2H-aluminum nitride | r²SCAN | energy of formation -1.69 eV/atom; vs experimental value: formation enthalpy -318 kJ/mol, or -1.648 eV/atom (hexagonal, 298 K)
B2AsBi (P-4m2) | HSE | calculated smallest direct gap 1.322 eV
germanium carbide (R-3m), +1.2% equibiaxial strain in (0001) | GGA-PBEsol | elastic constant C33 402.5 GPa | elastic constant C44 97.30 GPa | energy relative to the unstrained cell 4.597 meV/atom | mean in-plane stress, positive in tension 5.039 GPa | Poisson's ratio (Hill average) 0.162 | longitudinal speed of sound in a polycrystal 7.556 km/s
rock-salt LaSe (Fm-3m) | LDA | density of states within about 0.2 eV of the Fermi level 0.592 states/eV per atom | mean Fermi velocity 6.856 10⁵ m/s
KO3Br (R3m) | PET-OMAD-S (machine-learned potential) | bulk modulus 18 GPa; vs experimental value: bulk modulus 18.8 GPa (powder, high-pressure X-ray diffraction)
Ti2CGe MAX phase (P63/mmc), +2% biaxial strain in the (0001) plane | GGA-PBEsol | strain normal to the (0001) plane -1.258 %
rock-salt TiN (Fm-3m) | GGA-PBEsol | density of states within about 0.4 eV of the Fermi level 0.402 states/eV per atom | Drude plasma energy (mean over directions) 7.912 eV | resistivity times mean free path, ρλ (mean over directions) 5.961 10⁻¹⁶ Ω m²; vs experimental value: plasma energy 7 eV
monteponite (cadmium(II) oxide), pressurized to 4 GPa | GGA-PBE | density of states within about 0.2 eV of the Fermi level 0.035 states/eV per atom